First-principles data

crystal, space group, case, functional, remark, result, expt.
AlBP2, Pmc21, -, SCAN, -, theoretical band gap 0.72 eV, -
Cs2SeCl4Br2, I4/mmm, -, HLE16, -, conduction-band effective mass 1.06 m0, -
Hg2Mn3S2Te3, R3m, on the lattice of Hg2Zn3S2Te3, DFT (LDA), -, N(E) within ~0.2 eV of EF 0.254 states/eV per atom; degree of spin polarisation around EF -50.20 %; largest single-site spin moment (m_max) 4.775 μB, -
fluorite CdF2, Fm-3m, -, PET-OMAD-S (machine-learned potential), -, polycrystalline Poisson's ratio ν (Hill average) 0.377; longitudinal sound speed in the polycrystalline material 4.748 km/s; transverse elastic wave velocity in the polycrystal 2.111 km/s; θD^el 301.2 K, "Poisson's ratio 0.36 (fluorite, 295 K, Hill average of single-crystal constants, ultrasonic pulse), longitudinal speed of sound 4.838 km/s (fluorite, 295 K, Hill average of single-crystal constants, ultrasonic pulse), transverse speed of sound 2.26 km/s (fluorite, 295 K, Hill average of single-crystal constants, ultrasonic pulse), Debye temperature 321.9 K (fluorite, 295 K, from elastic constants, Hill average of single-crystal constants, ultrasonic pulse)"
MgHg3Te4, R3m, -, revM06, -, theoretical Eg (direct) 1.748 eV, -
galena (PbS), Fm-3m, -, GLLB-SC, -, theoretical Eg (direct) 1.057 eV, "smallest direct gap 0.41 eV (rocksalt, 300 K)"
B1 ZnO, -, -, r2SCAN+D3(BJ), -, average volume per atom 9.6 Å³/atom, ZnO (P63mc): volume 11.80 Å³/atom (diffraction)
Sc-Ni-Cu compound ScNi4Cu, F-43m, -, TM, -, average volume per atom 12.2 Å³/atom, -
SnGeSTe, Pm, "biaxial ε∥ = +1%, (100) plane", optB86b-vdW, -, average volume per atom 28.3 Å³/atom, -
Sn4SSeTe2, R-3m, under 6 GPa, DFT (LDA), -, wavenumber of the lowest-lying optical phonon at the Brillouin zone centre (negative if imaginary) 59.14 cm^-1, -
strontium platinum phosphide (SrPt3P), P4mm, -, DFT-PBEsol, -, formation energy per atom -0.85 eV atom⁻¹, -
alpha-BeO, -, [0001] axis strained uniaxially by -0.75%, DFT-PBEsol, -, average volume per atom 6.9 Å³/atom, unstrained BeO (P63mc): volume 6.90 Å³/atom (diffraction)
rubidium thallium oxide (RbTlO2), R-3m, at the lattice parameters of RbLaO2, optB88-vdW, -, conduction-band effective mass 0.23 m0, -
Hf-Cr-Ag compound HfCrAg, P4/nmm, -, DFT-HSE06, -, N(E) within ~0.2 eV of EF 0.396 states/eV per atom, -
Pd-Cu-Sn compound PdCu2Sn2, P-6m2, -, DFT (LDA), -, average volume per atom 17.4 Å³/atom, -
Sn3Ge5, R3m, -, vdW-DF-C09, -, average volume per atom 28.1 Å³/atom, -
GaLaO2S, P4mm, -, r2SCAN+D3(BJ), -, theoretical band gap 1.90 eV, -
lithium silver gallium oxide (LiAg2Ga3O6), C2/m, -, DFT-PBEsol, -, wavenumber of the lowest-lying optical phonon at the Brillouin zone centre (negative if imaginary) 89.21 cm^-1, -
HfTiZn2, P4/mmm, -, vdW-DF2, -, N(E) within ~0.4 eV of EF 0.880 states/eV per atom, -
aluminum indium phosphide (AlInP2), Cm, -, B3LYP, doubtful: it includes the strain energy of another functional's geometry, enthalpy of mixing ΔH_mix from the P63mc end members InP and AlP 22.73 meV atom⁻¹, -
NbFr2SeI5, I4mm, -, r2SCAN+D3(BJ)-ATM, -, conduction-band effective mass 0.99 m0, -
zirconium tin oxide (Zr3SnO8), Cm, -, DFT-r2SCAN, -, average volume per atom 14.7 Å³/atom, -
Ta-V-Pd compound TaV3Pd4, I4mm, -, DFT (LDA), doubtful: it includes the strain energy of another functional's geometry, enthalpy of mixing ΔH_mix from the P4/nmm end members TaPd and VPd 19.92 meV atom⁻¹, -
La2Pd2PSbO2, P4mm, on the lattice of La2Pd2PAsO2, DFT-HSE06, -, N(E) within ~0.2 eV of EF 0.302 states/eV per atom, -
vanadium palladium antimonide (V6PdSb), Pm-3, -, DFT-HSE06, -, theoretical band gap 0.00 eV, -
Hf-Pt-Zn compound HfPtZn, P2_1/m, -, DFT-PBEsol, -, N(E) within ~0.4 eV of EF 0.442 states/eV per atom, -
Al3NP2, Imm2, -, DFT-r2SCAN, without LO-TO splitting, highest optical phonon frequency at Γ 669 cm^-1, -
alpha-Li2O, -, "biaxial ε∥ = +0.8%, (110) plane", AM05, -, wavenumber of the lowest-lying optical phonon at the Brillouin zone centre (negative if imaginary) 411.8 cm^-1; mean electronic dielectric constant ε∞ 2.884; direction-averaged n(0) 1.698, "unstrained Li2O (Fm-3m): electronic permittivity 2.68 (infrared reflectivity), refractive index 1.64 (at 590 nm)"
TaV2Ru3Co3Pt3, P-1, -, DFT-HSE06, -, formation energy per atom -0.24 eV atom⁻¹, -
Zr-Sc-Ag compound Zr3ScAg4, I4mm, -, HSE12, -, N(E) within ~0.2 eV of EF 0.458 states/eV per atom, -
hafnium tungsten oxide (HfW2O8), P-3m1, "biaxial ε∥ = +1.6%, (0001) plane", HSE06+D3, -, theoretical Eg (direct) 5.343 eV; strain energy per atom 3.697 meV atom⁻¹; average in-plane stress (σxx + σyy)/2 (tensile > 0) 2.202 GPa, -
cadmium zinc oxide (CdZn3O4), P-4m2, -, DFT-HSE06, -, theoretical Eg (direct) 1.823 eV, "CdZn3O4 (alloy, P63mc): band gap 2.46 eV (film, near-band-edge luminescence)"